Computed values

crystal & symmetry & case & theory & remark & result & experiment \\
\hline
2H-SiC & P63mc & (10-10) surface, 5.3 Å film, hydrogen-capped & GGA-PBEsol & - & surface energy relative to the bulk and H2 molecules 0.009 J/m² & - \\
cubic antiperovskite lithium oxychloride & - & N at the O position, substituted fraction x = 1/8 & AM05 & - & calculated widest gap near the Fermi level 3.783 eV; calculated gap between filled and empty levels 0.000 eV & - \\
monoclinic bismuth antimonate & - & Pb at the Bi position, x_Pb = 25% & GGA-PBE & - & net spin moment of the cell 1 μB; largest spin moment on one atom 0.226 μB & - \\
In5AlAs4P2 & Pmm2 & - & PET-OMat-S (machine-learned potential) & - & bulk modulus 54 GPa & - \\
zirconium titanate & No. 7 & (010) slab, 14.9 Å thick & WC & doubtful: it includes the strain energy of another functional's geometry & surface energy 1.22 J/m2 & - \\
fcc actinium & - & (110) slab, 9.8 Å thick & PET-MAD-S 1.6 (machine-learned potential) & - & surface energy 0.66 J/m2 & - \\
Mo4 S1 Se1 Te6 & No. 6 & - & rev-vdW-DF2 & - & shear modulus (Hill average) 31.01 GPa; Young's modulus (Hill average) 74.45 GPa; Poisson's ratio (Hill average) 0.200 & - \\
HZO & No. 59 & (010) slab, 7.2 Å thick & GGA-PBE & - & ionization energy 5.94 eV & - \\
Cd1 Te2 Zn1 & No. 160 & (11$\bar{2}$0) slab, 8.9 Å thick & PBE+D3 & - & ionization energy 5.25 eV & - \\
rock-salt scandium nitride & - & - & GGA-PBEsol & - & density of states within about 0.2 eV of the Fermi level 0.028 states/eV per atom & - \\
Li2TaNbO6 & R-3 & (11-20) surface, 10.4 Å film & GGA-PBE & doubtful: the cells may differ in a second way, such as a distortion that only some of them made, so their differences needn't come from the stated change & mean distance to the nearest neighbour 1.899 Å; shortest distance between two atoms 1.773 Å & - \\
IrCo2Ni2Al5 & R3m & - & GGA-PBEsol & - & lattice constant a 4.077 Å; lattice constant c 24.99 Å & - \\
germanium monoxide & No. 129 & nanosheet, 1L & rev-vdW-DF2 & doubtful & hole mass (harmonic mean over directions) 7.211 m_e & - \\
Cs1 Rb3 Se6 & No. 8 & - & HSE06@PBE & - & calculated band gap 1.45 eV & - \\
ZrSi2 & Cmcm & (001) surface, 7.4 Å film & AM05 & - & work function 4.07 eV & ZrSi2 (Cmcm): work function = 3.95 eV \\
double perovskite Ba$_{2}$ScNbO$_{6}$ & No. 225 & Ti at the Nb position, substituted fraction x = 1/4 & GGA-PBE & doubtful & net spin moment of the cell 0.311 μB; largest spin moment on one atom 0.024 μB & - \\
chromium(II,III) fluoride & No. 15 & Mn at the Cr position (6-fold site), substituted fraction x = 1/8 & GGA-PBE & - & calculated widest gap near the Fermi level 0.275 eV; calculated gap between filled and empty levels 0.275 eV & - \\
SnCuO2 & P4mm & - & PBE+D3(BJ) & - & volume 15.6 Å³/atom & - \\
Hf1 S2 Se2 Sn1 & No. 156 & Ga at the Sn position, substituted fraction x = 1/4 & MACE-MPA-0 (machine-learned potential) & doubtful: it includes the strain energy of another functional's geometry & substitution energy 0.13 eV & - \\
S3 Sb4 Te3 & No. 2 & - & GGA-PBEsol & - & lattice constant a 4.066 Å; lattice constant b 6.886 Å; lattice constant c 10.02 Å & - \\
M'-type yttrium tantalate & - & (010) slab, 16.6 Å thick & GGA-PBE & - & ionization energy 7.55 eV & - \\
D023 zirconium trialuminide & - & (100) slab, 8.0 Å thick & GGA-PBEsol & - & mean distance to the nearest neighbour 2.811 Å; distance between the film's outermost nuclei 6.260 Å; shortest distance between two atoms 2.773 Å & - \\
Hf1 Pd1 Si1 & No. 62 & (010) slab, 7.8 Å thick & PET-OMAD-S (machine-learned potential) & - & surface energy 2.34 J/m2 & - \\
beta-GaSe & P63/mmc & sheet, 3 layers & DFT-LDA & - & electron affinity 4.20 eV & GaSe (phase not stated): electron affinity = 3.35 eV \\
C1 N2 Ti3 & No. 15 & (010) slab, 4.5 Å thick & GGA-PBEsol & - & surface energy 3.66 J/m2 & - \\
Ge2 Si1 Te2 Zn1 & No. 160 & neutral Ge vacancy (next to 3 Ge and 1 Zn), 24-atom host supercell, chemical potentials taken from the elemental phases & PET-OMat-S (machine-learned potential) & doubtful: it includes the strain energy of another functional's geometry & formation energy 1.28 eV & - \\
Al2 In1 Sb3 & No. 156 & - & r²SCAN & - & volume 31.3 Å³/atom & - \\
titanium & - & (001) surface slab, thickness ~12 Å, Ag replacing the outermost Ti atoms & GGA-PBEsol & - & density of states within about 0.2 eV of the Fermi level 1.171 states/eV per atom & - \\
α-quartz beryllium fluoride & No. 152 & (0001) slab, 5.2 Å thick & DFT-LDA & doubtful: it includes the strain energy of another functional's geometry & surface energy 1.04 J/m2 & - \\
Pt1 Sn4 & No. 68 & (001) slab, 6.4 Å thick & GGA-PBEsol & - & work function 4.24 eV & Pt1 Sn4 (orthorhombic Pt1 Sn4, Ccce): work function = 4.7 eV (film, (010) face, photoemission secondary electron cut-off) \\
Co2 Sn2 Th1 & No. 129 & (100) slab, 6.6 Å thick & GGA-PBEsol & - & surface energy 1.47 J/m2 & - \\
lead telluride & No. 194 & (010) slab, 3.9 Å thick & GGA-PBEsol & - & surface energy 0.45 J/m2 & - \\